Calculated properties

PdVSi2 [Pmc21] / PET-OMat-S (machine-learned potential) / average volume per atom: 14.4 Å³/atom
Ga2AlB3N6 [R3], at 3 GPa / HSE06@PBE / calculated bandgap: 2.94 eV
tetragonal BaSrZr2O6 [P4/mmm], -1.6% (110) biaxial strain / rigid-ion Morse (force field) / ΔE vs. the undeformed cell: 8.302 meV per atom / average in-plane stress (tensile positive): -5.866 GPa
rhombohedral HfWC2 [R-3m], -2% strain applied along the [1-100] axis / DFT-PBE / unit cell dimension a: 3.131 Å / cell parameter along the c axis: 15.69 Å / D_calc: 14.28 g/cc / average nearest-neighbour interatomic distance: 2.208 Å / d_min(C–first shell): 2.189 Å / maximum first-shell bond length around carbon: 2.284 Å
hexagonal VN [P6_3/mmc] / DFT-r2SCAN (remark: doubtful) / average v_F: 2.549 10⁵ m/s
MgTiN2 [P63/mmc] / SevenNet-l3i5 (machine-learned potential) / c11: 336.1 GPa / c12: 198.8 GPa / c13: 21.15 GPa / c33: 444.8 GPa / c44: -12.13 GPa
tetragonal HfZr2TiSe8 [P-4m2] / DFT-r2SCAN / electron effective mass m*: 0.18 mₑ
NiCu [P-6m2], -2% biaxial strain in the (0001) plane / DFT-PBEsol (remark: doubtful) / D(E) averaged from about 0.2 eV below to about 0.2 eV above E_F: 1.198 states/eV per atom / ΔE vs. the undeformed cell: 12.26 meV per atom / average in-plane stress (tensile positive): -9.223 GPa
β-ZnP2O6, -1% strain applied along the [100] axis / DFT-PBEsol / average volume per atom: 13.4 Å³/atom; vs measured: unstrained ZnP2O6 (Cc): volume 13.17 Å³/atom (293 K, diffraction)
SnS, sheet / BLYP / IP: 4.16 eV
tetragonal Na2Zn2CS [P4mm] / DFT (LDA) / enthalpy of formation: -0.09 eV/atom
RbTl2Bi [Fm-3m] / DFT (LDA) / D(E) averaged from about 0.2 eV below to about 0.2 eV above E_F: 0.221 states/eV per atom / average v_F: 7.096 10⁵ m/s